Q: What does DFT (LDA) give for InSc2YN4 (#123) (+1% (001) biaxial strain)?
A: The strain energy per atom is 2.947 meV atom⁻¹ and the average in-plane normal stress (+ tensile, − compressive) is 3.990 GPa.

Task: estimate the vdW-DF-cx result for Ga2AlPd3O6 (#12) (remark: doubtful: it includes the strain energy of another functional's geometry).
Answer: formation enthalpy -1.6 eV atom⁻¹

Experimentally, CuS (P63/mmc) has a highest zone-centre phonon of 475 cm⁻¹ (film, Raman spectroscopy).
Q: What does PET-OMat-S (machine-learned potential) give for CuS (#186) (-2.4% (0001) biaxial strain) (remark: without LO-TO splitting)?
A: The highest-frequency Γ mode without LO–TO splitting is 317 cm-1.

Q: What does hybrid DFT (HSE06) give for WHfS2Te2 (#187)?
A: The calculated bandgap energy is 0.0 eV.

In the lab, As2Se3 (phase not stated) shows a smallest direct gap of 2.2 eV (single crystal, optical absorption and photoconduction).
Task: estimate the B1WC result for As2Se3 (#164).
Answer: calculated minimum direct energy gap 1.168 eV

Q: What does DFT (r2SCAN) give for BiLaNa2S4 (#10) (+0.5% axial strain in the [100] direction)?
A: The a-axis lattice constant is 7.129 Å, the b lattice parameter is 4.135 Å, the c lattice constant is 7.149 Å, the volumetric mass density is 4.370 g/cm3, the ⟨dNN⟩ is 2.880 Å and the shortest center-to-vertex distance in the La coordination polyhedron is 2.883 Å.

Task: estimate the BLYP result for Ta6CN2 (P-31m).
Answer: electronic DOS in a window of about ±0.2 eV centered on the Fermi energy 0.342 states/eV per atom

Q: What does MACE-MPA-0 (machine-learned potential) give for TiTaMnPt (F-43m) (remark: doubtful: the cell is unstable against strain in DFT)?
A: The isotropic aggregate VP is 3.771 km/s, the vt (polycrystal) is 1.039 km/s and the θD^el is 142.4 K.

Task: estimate the DFT (r2SCAN) result for BiYO2S (#156).
Answer: formation enthalpy -2.3 eV atom⁻¹

Task: estimate the DFT (r2SCAN) result for GaInY2Se (#8).
Answer: volumetric mass density 6.050 g/cm3, ⟨dNN⟩ 2.814 Å, avg. distance from Ga to its 3 NNs 2.601 Å and avg. distance from In to its 3 NNs 2.601 Å

Task: estimate the GW (G0W0 from PBEsol) result for Ca5SrO6 (#12) (-1.5% (001) biaxial strain).
Answer: calculated bandgap energy 5.6 eV

Q: What does WC give for Ca2TeCl2 (P-3m1)?
A: The me* is 0.52 mₑ.